DFT results

PBEsol predicts that scheelite-type ZrSiO4 has a volume of 9.8 Å³/atom. Experimentally, it has a volume of 10.09 Å³/atom (diffraction).